Simulation summary

hybrid DFT (HSE06) gives neutral hydrogen at an interstitial site (H_i) in alpha-VSO5 (supercell of 28 atoms) (remark: doubtful) a calculated largest eigenvalue gap in the neighborhood of the Fermi level of 2.663 eV. EAM (force field) gives Pd2Au [Cmcm] a volume per atom of 15.5 Å3/atom. MS2 predicts that the (0001) surface of hcp Al [P63/mmc] (9.4 Å film) has a calculated energy band gap of 0.00 eV. When bulk Al (phase not stated) is measured, the band gap is 0 eV (a metal, no gap). HSE06@PBE predicts that tetragonal GaAl2P3(100) [I-4m2] (5.8 Å thick layer) has a calculated energy band gap of 1.08 eV. optB88-vdW predicts that lead on the antimony site (PbSb) in trigonal GaGe2SbTe5 [P3m1] (1 out of 4) has a near-Fermi-level density of states (DOS, window half-width ≈ 0.4 eV) of 0.358 states/eV per atom. PBE+D3(BJ) gives orthorhombic TiPBr [Pmmn] a unit-cell edge length a of 3.508 Å, a unit-cell parameter b of 4.837 Å and a unit-cell parameter c of 7.565 Å. DFT-PBE gives Ni(001) (6.9 Å thick layer) an electron work function of 4.91 eV. In the lab, it shows a work function of 5.22 eV ((001) face). DFT-PBE gives orthorhombic BaSrBi(010) [Imm2] (5.3 Å thick layer) an ionization energy of 0.27 eV. WC predicts that monoclinic In5GaAs2P4 [Pm] (remark: doubtful: it includes the strain energy of another functional's geometry) has a formation energy from the elements of -0.20 eV atom⁻¹. DFT (LDA) gives the (100) surface of HfO2 [P42/nmc] (9.0 Å film) a calculated energy band gap of 3.11 eV. When bulk HfO2 (phase not stated) is measured, the band gap is 5.65 eV (300 K). DFT (r2SCAN) gives L21 TiCo2Mn(110) (6.2 Å thick layer) (remark: doubtful) a magnetic moment of 1.27 μB per atom. DFT-PBE predicts that tetragonal HfZrO4(110) [I41/a] (3.6 Å thick layer) has an ionization energy of 6.21 eV. TPSS predicts that rhombohedral BaHg [R-3m] has a near-Fermi-level density of states (DOS, window half-width ≈ 0.4 eV) of 0.731 states/eV per atom. PW91 predicts that Li2CuS2 [Pmm2] has a near-Fermi-level density of states (DOS, window half-width ≈ 0.4 eV) of 0.530 states/eV per atom. DFT-PBE gives silicon on the phosphorus site (SiP) (site 1 of 4) in rhombohedral Ga3BP4 [R3m] (with 6.25% silicon) a calculated largest eigenvalue gap in the neighborhood of the Fermi level of 0.801 eV and a calculated gap between the highest occupied and lowest unoccupied levels of 0.000 eV. DFT (r2SCAN) predicts that beta-SbO2(110) [C2/c] (10.1 Å thick layer) has a surface energy γ of 1.48 J/m². DFT (LDA) predicts that monoclinic GaAlS3(001) [C2/m] (13.8 Å thick layer) has an ionization energy of 6.50 eV. DFT (r2SCAN) gives rhombohedral Lu4IrCuZn2(10-10) [R-3m] (5.5 Å thick layer) a mean distance to the closest neighbouring atom of 2.770 Å, a film thickness t from the outermost nuclear positions of 4.404 Å and a minimum interatomic distance of 2.635 Å. DFT-PBEsol gives the (11-20) surface of TaSiC2 [P63mc] (8.0 Å film) an electron work function of 4.03 eV. MACE-MPA-0 (machine-learned potential) predicts that monoclinic Ge2BiSbTe5 [Cm] has a volume per atom of 33.2 Å3/atom. DFT-PBE predicts that tetragonal ZnS [I-4m2] (at a (001) biaxial strain of -1.2%) has a unit-cell edge length a of 3.804 Å and a unit-cell parameter c of 5.534 Å. HSE06@PBE gives a nanosheet of monoclinic AsPTe3 [C2/m] (thickness 1 layer) a calculated Eg (direct) of 1.073 eV. DFT-PBEsol predicts that a substitutional molybdenum atom (MoTa) in cubic Ta [Im-3m] (1 out of 32) has a unit-cell edge length a of 3.277 Å, a ⟨dNN⟩ (dopant site, 8-fold coordination) of 2.788 Å and a lattice volume change on a per-atom basis of -0.472 %. DFT (LDA) predicts that a (001)-cut slab of MnO (thickness of about 11 Å, with substitution of the outermost Mn by Cu) has a near-Fermi-level density of states (DOS, window half-width ≈ 0.2 eV) of 0.438 states/eV per atom, a degree of spin polarisation around EF of 42.84 % and a largest local magnetic moment (spin contribution) of 3.557 Bohr magnetons. DFT-PBEsol predicts that alpha-Fe(111) (5.6 Å thick layer) has a surface energy γ of 3.27 J/m². Measurements on Fe (α (bcc), Im-3m) find a mean surface energy of 2.2 J/m². optB86b-vdW predicts that tetragonal Rb3TaO8 [I-42m] has a calculated energy band gap of 3.10 eV. MACE-MPA-0 (machine-learned potential) gives silver on the copper site (AgCu) (8-fold site) in orthorhombic Cu2SeTe [Pmm2] (1 out of 16) (remark: doubtful: it includes the strain energy of another functional's geometry) a substitution energy of 0.29 eV. DFT-PBEsol predicts that hexagonal Co3Si(0001) [P63/mmc] (3.9 Å thick layer) has a magnetic moment of 1.02 μB per atom. MACE-MPA-0 (machine-learned potential) gives W3Ge2Si4 [C2/m] a bulk modulus K of 259 GPa. DFT-PBE predicts that trigonal NiFePdCo [P31m] has a magnetic moment of 1.37 μB per atom. As measured, Fe0.25Co0.25Ni0.25Pd0.25 (alloy, Fm-3m) has a saturation moment per atom of 1.478 μB (magnetization isotherm at 50 K). DFT-PBEsol gives orthorhombic TiNiGeV(100) [Pmn21] (6.3 Å thick layer) an electron work function of 4.47 eV. DFT-PBEsol predicts that Pd2PtNi12 [C2/m] has a calculated energy band gap of 0.00 eV.